First-principles data

| Formula | Space group | System | Method | Theoretical band gap [eV] | expt. |
|---|---|---|---|---|---|
| Ti3Mo2Zn | P4/mmm | (101) face, 12.0 Å thin film | r²SCAN+SOC | 0.00 | - |
| PbF3 | - | (001)-oriented film, around 9 Å in thickness | HSE06 | 3.55 | - |
| RhCoCu2Al6 | P3m1 | - | PBEsol | 0.00 | - |
| TiRu2Pt2Al3 | P4mm | - | HSE06 | 0.00 | - |
| ordered AlAs0.3P0.5Sb0.2 | Pm | - | HSE06 | 0.00 | - |
| lithium peroxide | Pnma | - | HSE12s | 5.16 | LiO (P63/mmc): optical gap 3.0 eV (powder, 295 K, UV/Vis diffuse reflectance) |
| CuI2Br | P21/m | - | GW (G₀W₀@r²SCAN) | 1.21 | - |
| ordered Hf0.75Ti0.25SSe | Pm | freestanding sheet, 2 ML | rev-vdW-DF2 | 0.26 | - |
| SrCeI4 | C2/c | (100) face, 8.3 Å thin film | LDA | 0.00 | - |
| La2TaN3O | Immm | (100) face, 7.9 Å thin film | HISS | 2.42 | - |
| PbCO2Cl | C2/m | (110) face, 12.4 Å thin film | HSE06 | 4.49 | - |
| Ga2TeSe4 | C2/m | - | DD-RSH-CAM | 1.86 | - |
| ordered Cs0.5K0.5NaTe0.25Se0.75 | Pm | - | LAK | 2.45 | - |
| Rh2Ge | - | (100) film, about 11 Å thick, with Au for the outermost Rh | LDA | 0.00 | - |
| B5As3Sb2 | C2 | - | HISS | 1.89 | - |
| YRhTe | F-43m | - | evGW0@r²SCAN | 0.75 | - |